optB86b-vdW predicts that InSbTe<sub>4</sub> [C2/m, #12] has a volume of 31.0 Å³ per atom.
DFT (r2SCAN) gives MnTaSi [P-62m, #189] a volume of 14.0 Å³ per atom.
r2SCANh gives TbPdAs [Pnma] a volume of 19.2 Å³ per atom.
hybrid DFT (HSE06) gives BaO3 [Aea2] a volume of 17.0 Å³ per atom.
DFT (r2SCAN) predicts that BaRuTeO6 [P312] has a volume of 15.4 Å³ per atom.
r2SCAN+rVV10 gives orthorhombic silver indium sulfide a volume of 24.3 Å³ per atom. When AgInS2 (Pna21) is measured, the volume is 24.22 Å³/atom (diffraction).
DFT (r2SCAN) gives SrUO4 [Pbcm] a volume of 14.9 Å³ per atom.
r2SCAN+rVV10 predicts that K2TiS3 [C2/c] has a volume of 25.9 Å³ per atom.
DFT (r2SCAN) gives Rh<sub>3</sub>Ni [Pm-3m, #221] (NM calculation) a volume of 13.0 Å³ per atom.
hybrid DFT (HSE06) gives MnSr<sub>2</sub>SbO<sub>6</sub> [I4/m, #87] a volume of 12.4 Å³ per atom.
DFT (r2SCAN) predicts that InCu<sub>2</sub>BTe<sub>4</sub> [I-4, #82] has a volume of 25.9 Å³ per atom.
DFT (r2SCAN) gives Mo<sub>5</sub>Ti [C2/m, #12] a volume of 15.6 Å³ per atom.
DFT (r2SCAN) gives MnTiSi<sub>2</sub> [Pbam, #55] a volume of 13.2 Å³ per atom.
DFT (r2SCAN) gives Pt<sub>4</sub>Ni<sub>5</sub> [I4/mmm, #139] a volume of 12.9 Å³ per atom.
DFT (r2SCAN) gives GaRh<sub>3</sub> [I4/mmm, #139] a volume of 13.7 Å³ per atom.
HSE06+D3 predicts that tetragonal barium tetrafluorostannate has a volume of 16.8 Å³ per atom.
HSEsol gives Lu12Y11MoO26(O2)11 [Cm] a volume of 12.1 Å³ per atom.
DFT (r2SCAN) predicts that Sc<sub>3</sub>As<sub>2</sub> [Pnma, #62] has a volume of 20.6 Å³ per atom. Experimentally, Sc3As2 (Pnma) has a volume of 20.49 Å³/atom (diffraction).
rev-vdW-DF2 predicts that Mo<sub>16</sub>Zr<sub>7</sub>SiO<sub>64</sub> [C2/m, #12] has a volume of 16.0 Å³ per atom.
r2SCAN+rVV10 predicts that CuVP2Se6 [P1] has a volume of 22.7 Å³ per atom.
r2SCAN+rVV10 gives Ag<sub>3</sub>NdTe<sub>3</sub> [R-3, #148] a volume of 27.9 Å³ per atom.
r2SCAN+rVV10 predicts that anorpiment (arsenic trisulfide) [P-1, #2] has a volume of 24.7 Å³ per atom. When it is measured, the volume is 24.42 Å³/atom (diffraction).
r2SCAN+rVV10 predicts that PdGdRbO<sub>3</sub> [C2/m, #12] has a volume of 15.7 Å³ per atom.
DFT (LDA) gives LaPt3S4 [Pm-3n] a volume of 18.1 Å³ per atom.
hybrid DFT (HSE06) gives In<sub>4</sub>HgP<sub>4</sub>S [R3m, #160] a volume of 25.8 Å³ per atom.
DFT (r2SCAN) gives ZnCd<sub>2</sub>Se<sub>3</sub> [Imm2, #44] a volume of 26.6 Å³ per atom.
vdW-DF3-opt2 gives La<sub>2</sub>PI<sub>2</sub> [P-3m1, #164] a volume of 34.6 Å³ per atom.
DFT (PBEsol) predicts that Ru<sub>5</sub>Ta<sub>3</sub>B<sub>2</sub> [P4/mbm, #127] has a volume of 13.1 Å³ per atom.
DFT (r2SCAN) gives PtMgGd<sub>2</sub>O<sub>6</sub> [P2<sub>1</sub>/c, #14] a volume of 11.8 Å³ per atom.
DFT (r2SCAN) predicts that Zn<sub>3</sub>Rh<sub>4</sub>Sb [I4/mmm, #139] has a volume of 14.1 Å³ per atom.
r2SCAN+rVV10 gives Os<sub>2</sub>CaP<sub>2</sub> [I4/mmm, #139] a volume of 16.0 Å³ per atom.
r2SCAN+rVV10 predicts that ordered CuIn<sub>0.5</sub>Ga<sub>0.5</sub>Te<sub>2</sub> [I-4, #82] has a volume of 28.4 Å³ per atom.